Calculated properties

DFT (r2SCAN) run on tetragonal LiTaO3 (P4mm, tetragonal) finished: bulk elastic modulus = 156 GPa [observed: LiTaO3 (trigonal, R3c): bulk modulus 126.36 GPa (298 K, Hill average of measured adiabatic single-crystal elastic constants)]
DFT (r2SCAN) run on hexagonal PdAgZn6 (P-6m2, hexagonal) finished: bulk elastic modulus = 116 GPa
DFT (r2SCAN) run on orthorhombic CuSi3P4 (Fmm2, orthorhombic) finished: bulk elastic modulus = 99 GPa
DFT (r2SCAN) run on rhombohedral B6Sb (R-3m, rhombohedral) finished: bulk elastic modulus = 167 GPa
DFT (r2SCAN) run on orthorhombic Sc2Cu5Al5 (Pmmm, orthorhombic) finished: bulk elastic modulus = 116 GPa
DFT (r2SCAN) run on Co3Ge4 (C2/m) finished: bulk elastic modulus = 131 GPa
DFT (r2SCAN) run on HfTi2Al (Cmcm) finished: bulk elastic modulus = 111 GPa
DFT (r2SCAN) run on tetragonal PrPd2Si2 (I4/mmm, tetragonal) finished: bulk elastic modulus = 134 GPa
DFT (r2SCAN) run on Ba16Nb5N19 (P-1) finished: bulk elastic modulus = 61 GPa
DFT (r2SCAN) run on Ca2NiCu3Ge4 (P-4m2) finished: bulk elastic modulus = 91 GPa
DFT (r2SCAN) run on orthorhombic CuMgGeO4 (Imma, orthorhombic) finished: bulk elastic modulus = 170 GPa
DFT (r2SCAN) run on tetragonal Sr2RuRh3Si4 (P-4m2, tetragonal) finished: bulk elastic modulus = 90 GPa
r2SCAN+U run on triclinic V(PO4)F (P-1, triclinic) finished: bulk elastic modulus = 69 GPa
DFT (r2SCAN) run on rhombohedral Ca3(PO4)2 (R-3m, rhombohedral) finished: bulk elastic modulus = 113 GPa [observed: bulk modulus 100.2 GPa (powder, 300 K, synchrotron XRD in diamond-anvil cell to 40 GPa)]
DFT (r2SCAN) run on BiScIrO6 (P-31c) finished: bulk elastic modulus = 125 GPa
DFT (r2SCAN) run on MgPt6Al8 (R-3) finished: bulk elastic modulus = 157 GPa